Calculated properties

cubic strontium magnesium nitride (Sr3MgN) (space group Pm-3m, #221); SOGGA (remark: without LO-TO splitting); highest zone-center phonon: 186 cm⁻¹
orthorhombic tungsten phosphide, under biaxial strain of +2% in the (010) plane, other dimensions fixed; r²SCAN (remark: without LO-TO splitting); highest zone-center phonon: 397 cm⁻¹
hexagonal cadmium telluride; PBEsol (remark: without LO-TO splitting); highest zone-center phonon: 145 cm⁻¹; vs experiment: CdTe (F-43m): highest zone-centre phonon = 141 cm⁻¹ (Raman scattering)
tetragonal Ba2GeO4 (barium orthogermanate) (space group I4/mmm, #139), uniaxial strain ε = +2% along [001]; HSE06 (remark: without LO-TO splitting); highest zone-center phonon: 528 cm⁻¹
In2SnS5 (space group P1); PET-MAD-S 1.6 (machine-learned potential) (remark: without LO-TO splitting); highest zone-center phonon: 378 cm⁻¹
hexagonal GeSi3 (space group P-6m2, #187); PBEsol (remark: without LO-TO splitting); highest zone-center phonon: 491 cm⁻¹; vs experiment: Si0.75Ge0.25 (diamond-type random alloy, Fd-3m): highest zone-centre phonon = 502 cm⁻¹ (film, 300 K, Raman scattering)
trigonal calcium mercury zinc telluride (Ca3HgZn2Te6) (space group P3m1, #156); PET-OMat-S+D3(BJ) (machine-learned potential) (remark: without LO-TO splitting); highest zone-center phonon: 240 cm⁻¹
rhombohedral HfSi3C4 (space group R3m, #160); r²SCAN (remark: without LO-TO splitting); highest zone-center phonon: 889 cm⁻¹
monoclinic NaZrPO5 (space group C2/c, #15); PBEsol (remark: without LO-TO splitting); highest zone-center phonon: 1069 cm⁻¹
tetragonal Lu-Sc-Zn-In compound LuScZnIn (space group I4/mmm, #139), under biaxial strain of +3% in the (110) plane; PET-MAD-S 1.6 (machine-learned potential) (remark: without LO-TO splitting); highest zone-center phonon: 189 cm⁻¹
triclinic SrAg2SiS3Se (space group P1, #1); r²SCAN (remark: without LO-TO splitting); highest zone-center phonon: 512 cm⁻¹
MnCrB2 (space group Amm2), on the lattice of WCrB2; HSE06 (remark: doubtful: the cells may be in different spin or electronic states, so their differences needn't come from the stated change; without LO-TO splitting); highest zone-center phonon: 692 cm⁻¹
tetragonal Hf-Pt-Pd-Cu compound HfPtPdCu (space group I-4m2, #119), under biaxial strain of +1.6% in the (001) plane; HSE06 (remark: without LO-TO splitting); highest zone-center phonon: 172 cm⁻¹
trigonal nickel aluminum silicide (Ni2AlSi2) (space group P-3m1, #164); r²SCAN (remark: without LO-TO splitting); highest zone-center phonon: 415 cm⁻¹
tetragonal scandium oxide (Sc2O) (space group P4/nmm, #129); r²SCAN (remark: without LO-TO splitting); highest zone-center phonon: 407 cm⁻¹
rhombohedral Ge8S3SeTe4 (space group R-3m, #166); PET-OMat-S (machine-learned potential) (remark: without LO-TO splitting); highest zone-center phonon: 170 cm⁻¹
rhombohedral Y-Pd-Ag compound YPdAg4 (space group R3m, #160); MACE-MPA-0 (machine-learned potential) (remark: without LO-TO splitting); highest zone-center phonon: 240 cm⁻¹
rhombohedral tin germanide (SnGe3) (space group R-3m, #166), uniaxial strain ∥ [11-20]: +3%, transverse dimensions constant; r²SCAN (remark: without LO-TO splitting); highest zone-center phonon: 271 cm⁻¹
cubic molybdenum gallium antimonide (Mo6GaSb) (space group Pm-3, #200); PBEsol (remark: without LO-TO splitting); highest zone-center phonon: 254 cm⁻¹
trigonal Pd-Ag-Cu compound Pd3AgCu2 (space group P-3m1, #164), +3.6% shear deformation between [11-20] and [0001]; PBEsol (remark: without LO-TO splitting); highest zone-center phonon: 255 cm⁻¹
orthorhombic Sc-Cu-Ga compound ScCu4Ga (space group Cmmm, #65); PBEsol (remark: without LO-TO splitting); highest zone-center phonon: 323 cm⁻¹
CdBe4SSe4 (space group I-4m2); PBEsol (remark: without LO-TO splitting); highest zone-center phonon: 586 cm⁻¹
rhombohedral silver fulminate (AgNCO); r²SCAN (remark: without LO-TO splitting); highest zone-center phonon: 2175 cm⁻¹
trigonal RbMoTeO6 (space group P312, #149); PET-OMat-S (machine-learned potential) (remark: without LO-TO splitting); highest zone-center phonon: 639 cm⁻¹
cubic Ta-Ag compound Ta3Ag (space group Pm-3n, #223); HSE06 (remark: without LO-TO splitting); highest zone-center phonon: 242 cm⁻¹
orthorhombic CdHg4STe4 (space group Imm2, #44); PET-MAD-S 1.6 (machine-learned potential) (remark: without LO-TO splitting); highest zone-center phonon: 223 cm⁻¹
rhombohedral Ta-V-Re compound Ta2V3Re (space group R-3m, #166); HSE12s (remark: without LO-TO splitting); highest zone-center phonon: 432 cm⁻¹
wurtzite beryllium sulfide; PBEsol (remark: without LO-TO splitting); highest zone-center phonon: 610 cm⁻¹
CsCl-type MnPd, under biaxial strain of -1.2% in the (001) plane; HSE06 (remark: not the ground state; without LO-TO splitting); highest zone-center phonon: 197 cm⁻¹
trigonal Zr2TaSiC4 (space group P3m1, #156), under biaxial strain of -1.5% in the (11-20) plane; r²SCAN (remark: without LO-TO splitting); highest zone-center phonon: 761 cm⁻¹
Cs2CaZn2Se3S (space group Cm), on the lattice of Cs2SrZn2Se3S; r²SCAN (remark: without LO-TO splitting); highest zone-center phonon: 241 cm⁻¹
orthorhombic tin platinum selenide (SnPtSe4) (space group Imma, #74); r²SCAN (remark: without LO-TO splitting); highest zone-center phonon: 230 cm⁻¹